Calculated properties

Compound	Symmetry	System	Theory	Remark	Result	experiment
PrGaSe2	Pm	-	GGA-PBEsol	-	unit-cell edge length a 4.027 Å; b-axis length 4.178 Å; c 5.743 Å; crystallographic density Dx 6.751 g/cm³; average nearest-neighbor distance ⟨dNN⟩ 2.656 Å; angle between the a and c axes of the conventional cell 110.2 deg	-
half-Heusler HfPtGe	F4̄3m	external pressure of 10 GPa	r²SCAN	-	unit-cell edge length a 6.020 Å; crystallographic density Dx 13.59 g/cm³; average nearest-neighbor distance ⟨dNN⟩ 2.607 Å; shortest Ge–neighbor distance in the first coordination shell 2.607 Å; largest Ge–ligand distance in the first coordination shell 2.607 Å; relative change in volume ΔV/V0 -5.177 %	-
Cd3PCl3	Pm	-	r²SCAN	-	unit-cell edge length a 6.964 Å; b-axis length 4.374 Å; c 7.033 Å; crystallographic density Dx 3.707 g/cm³; average nearest-neighbor distance ⟨dNN⟩ 2.514 Å; angle between the a and c axes of the conventional cell 97.03 deg	Cd3PCl3 (trigonal, P-3): density = 4.4 g/cm³ (powder, measured density)
orthorhombic NiB	Cmcm	-4.5% [010] uniaxial strain	r²SCAN	-	unit-cell edge length a 2.980 Å; b-axis length 6.978 Å; c 2.993 Å; crystallographic density Dx 7.418 g/cm³; average nearest-neighbor distance ⟨dNN⟩ 1.883 Å; shortest B–neighbor distance in the first coordination shell 1.767 Å	NiB (Cmcm): a = 2.925, b = 7.396, c = 2.966 Å (diffraction, on the paper's own axes); unstrained NiB (orthorhombic, Cmcm): density = 7.17 g/cm³ (theoretical density from lattice)
tetragonal MgHf₂Zr	P4mm	-	r²SCAN	-	unit-cell edge length a 3.129 Å; c 9.238 Å; crystallographic density Dx 8.677 g/cm³; average nearest-neighbor distance ⟨dNN⟩ 3.109 Å	-
triclinic WMo₂	P1̄	-	r²SCAN	-	unit-cell edge length a 2.740 Å; b-axis length 5.233 Å; c 6.870 Å; crystallographic density Dx 13.22 g/cm³; average nearest-neighbor distance ⟨dNN⟩ 2.729 Å	-
tetragonal Ba₂Cu₂CoO₂Se₂	I4/mmm	-	r²SCAN	doubtful: the run may have ended in a false, metastable or unconverged electronic or spin state	unit-cell edge length a 4.083 Å; c 19.92 Å; crystallographic density Dx 6.509 g/cm³; average nearest-neighbor distance ⟨dNN⟩ 2.402 Å	-
rhombohedral CsNa₂CeCl₆	R3	-	GGA-PBEsol	-	unit-cell edge length a 7.272 Å; c 19.71 Å; crystallographic density Dx 2.934 g/cm³; average nearest-neighbor distance ⟨dNN⟩ 2.813 Å	-
monoclinic KNa₂POS₃	Cm	-	r²SCAN	-	unit-cell edge length a 7.746 Å; b-axis length 9.555 Å; c 5.749 Å; crystallographic density Dx 2.156 g/cm³; average nearest-neighbor distance ⟨dNN⟩ 2.100 Å; angle between the a and c axes of the conventional cell 124.3 deg	-
tetragonal ZnSnSb₂	I4̄2d	-	r²SCAN	-	unit-cell edge length a 6.311 Å; c 12.67 Å; crystallographic density Dx 5.628 g/cm³; average nearest-neighbor distance ⟨dNN⟩ 2.692 Å; shortest Sb–neighbor distance in the first coordination shell 2.645 Å; largest Sb–ligand distance in the first coordination shell 2.834 Å	a = 6.273, c = 12.546 Å (chalcopyrite, 298 K), density = 5.752 g/cm³ (chalcopyrite, X-ray)
orthorhombic SiS	Cmc2₁	-	rVV10	-	unit-cell edge length a 3.356 Å; b-axis length 13.45 Å; c 3.975 Å; crystallographic density Dx 2.227 g/cm³; average nearest-neighbor distance ⟨dNN⟩ 2.180 Å; shortest S–neighbor distance in the first coordination shell 2.180 Å	SiS (phase not stated): density = 1.85 g/cm³
orthorhombic CaO₂	Immm	external pressure of 5 GPa	r²SCAN	-	unit-cell edge length a 3.964 Å; b-axis length 4.102 Å; c 4.521 Å; crystallographic density Dx 3.256 g/cm³; average nearest-neighbor distance ⟨dNN⟩ 1.787 Å; shortest Ca–neighbor distance in the first coordination shell 2.372 Å	CaO2 (I4/mmm) at ambient pressure: density = 3.23 g/cm³
monoclinic ordered AlSb₀.₂₅As₀.₇₅	P2₁	-	HSE	-	unit-cell edge length a 7.100 Å; b-axis length 7.099 Å; c 7.100 Å; crystallographic density Dx 4.217 g/cm³; average nearest-neighbor distance ⟨dNN⟩ 2.460 Å; angle between the a and c axes of the conventional cell 90.13 deg	-
rhombohedral Li₃MoO₃F₃	R3	biaxial ε∥ = -2%, (0001) plane	r²SCAN	-	unit-cell edge length a 4.940 Å; c 14.01 Å; crystallographic density Dx 3.731 g/cm³; average nearest-neighbor distance ⟨dNN⟩ 1.862 Å; shortest F–neighbor distance in the first coordination shell 1.920 Å; largest F–ligand distance in the first coordination shell 2.128 Å	-
Ta3NbRh4In2	Amm2	+1.6% biaxial strain in the (010) plane	r²SCAN	-	unit-cell edge length a 4.524 Å; b-axis length 4.387 Å; c 17.32 Å; crystallographic density Dx 12.34 g/cm³; average nearest-neighbor distance ⟨dNN⟩ 2.699 Å; shortest Nb–neighbor distance in the first coordination shell 2.658 Å	-
tetragonal AgCu₂SbTe₄	I4̄2m	external pressure of 6 GPa	r²SCAN	-	unit-cell edge length a 6.029 Å; c 11.82 Å; crystallographic density Dx 6.701 g/cm³; average nearest-neighbor distance ⟨dNN⟩ 2.542 Å; shortest Te–neighbor distance in the first coordination shell 2.485 Å; largest Te–ligand distance in the first coordination shell 2.747 Å	-